Calculated properties

PBE0 run on ilmenite-type cobalt titanium trioxide, +3% biaxial strain in the (10-10) plane finished: maximum spin magnetic moment on a single atom = 2.611 Bohr magnetons [measured: unstrained CoTiO3 (ilmenite, R-3): ordered moment = 3.08 μB (for Co, 1.5 K, neutron powder diffraction)]
PBEsol run on InGaN2 (P-4m2) finished: arithmetic mean of the Voigt and Reuss shear moduli = 73.92 GPa, VRH-averaged elastic modulus E = 191.9 GPa, elastic tensor component C11 = 282.4 GPa, elastic tensor component C12 = 60.44 GPa, elastic tensor component C13 = 130.2 GPa
TPSS run on orthorhombic indium gallium aluminum antimonide (InGa2AlSb4) (Pmm2), at 4 GPa finished: calculated lowest direct bandgap = 0.650 eV
PBEsol run on trigonal titanium tantalum aluminum carbide (Ti3Ta3Al2C4) (P3m1) finished: enthalpy of formation = -0.8 eV per atom
PBEsol run on Sc3RhC4 (Immm) finished: ρ = 5.234 g/cm^3, nearest-neighbor distance averaged over all atoms = 1.872 angstrom, lattice constant a = 3.356 angstrom, b-axis length = 4.456 angstrom, c = 12.13 angstrom, mean distance d_avg of the 4 nearest atoms from the Rh site = 2.166 angstrom [measured: a = 3.368, b = 4.476, c = 12.26 Å (diffraction, on the paper's own axes)]
LDA run on hexagonal WPBr (P-6m2) finished: enthalpy of formation = 0.0 eV per atom
PBEsol run on Mo4TiN5 (R-3m) finished: mean atomic volume = 10 Å3/atom
LDA (VWN) run on orthorhombic ZrTiSiGe (Pmm2) finished: average DOS within approximately ±0.2 eV of the Fermi level = 0.412 states/eV per atom
PBEsol+U run on CsAu3O2 (P-3m1) (remark: doubtful: it relaxed to a cell whose proportions differ from the given one's by over 8%) finished: mean atomic volume = 24 Å3/atom
PBEsol run on rock-salt LaP (Fm-3m) finished: bulk modulus = 78 GPa [measured: bulk modulus = 67 GPa]
optB88-vdW run on rhombohedral zinc tin carbide (Zn2Sn2C3) (R3m) finished: enthalpy of formation = 0.9 eV per atom
PET-OMat-S (machine-learned potential) run on Sn2SeTe (R-3m) finished: lowest optical phonon frequency at Γ (imaginary shown as negative) = -29.78 cm^-1
PBEsol run on tetragonal strontium tin oxide (SrSnO2) (P4mm) finished: conduction-band effective mass = 0.38 mₑ
PET-MAD-S 1.6 (machine-learned potential) run on rhombohedral magnesium zinc titanium oxide (MgZnTi2O6) (R3) finished: mean atomic volume = 10 Å3/atom
PBE run on NiSi2 (Fm-3m), +1% biaxial strain in the (111) plane finished: lattice constant a = 5.465 angstrom, ρ = 4.676 g/cm^3, nearest-neighbor distance averaged over all atoms = 2.352 angstrom, shortest Ni–neighbor distance in the first coordination shell = 2.352 angstrom, longest Ni–neighbour distance in the first coordination sphere = 2.371 angstrom, strain perpendicular to the (111) plane = -0.839 % [measured: unstrained NiSi2 (Fm-3m): density = 4.8 g/cm³ (300 K); unstrained NiSi2 (cubic Fm-3m): a = 5.406 Å (diffraction)]
PBEsol run on Zr6CoAl2 (P-62m), +4.5% uniaxial strain along [11-20] finished: ΔE vs. the undeformed cell = 17.46 meV/atom, tension-positive uniaxial stress = 6.237 GPa
WC run on monoclinic Ti2WSi2Ge4 (C2), +2.4% uniaxial strain along [010] finished: average DOS within approximately ±0.2 eV of the Fermi level = 0.314 states/eV per atom
r2SCAN+rVV10 run on orthorhombic intermetallic W6Ag (Fmmm) finished: average DOS within approximately ±0.2 eV of the Fermi level = 0.476 states/eV per atom
r2SCAN run on trigonal gallium aluminum phosphide (GaAlP2) (P3m1) finished: mean atomic volume = 21 Å3/atom
PBEsol run on orthorhombic Pt3Pd3GeSi2 (Amm2), -1.2% biaxial strain in the (001) plane finished: calculated band gap Eg = 0.0 eV
GW (G0W0@PBE) run on GaN (gallium mononitride), -1% uniaxial strain along [1-100] finished: calculated band gap Eg = 2.5 eV [measured: unstrained GaN (wurtzite, P63mc): band gap = 3.5 eV (300 K)]
MACE-MPA-0+D3(BJ) (machine-learned potential) run on hexagonal Cs2Zn3N2S (P6/mmm) finished: enthalpy of formation = -0.1 eV per atom
SevenNet-0 (machine-learned potential) run on trigonal Nd2S2Te (P-3m1) finished: mean atomic volume = 29 Å3/atom [measured: volume = 28.33 Å³/atom (diffraction)]
PET-OMAD-S+D3(BJ) (machine-learned potential) run on W3MoS6Te2 (Pm), +0.75% biaxial strain in the (001) plane finished: mean atomic volume = 18 Å3/atom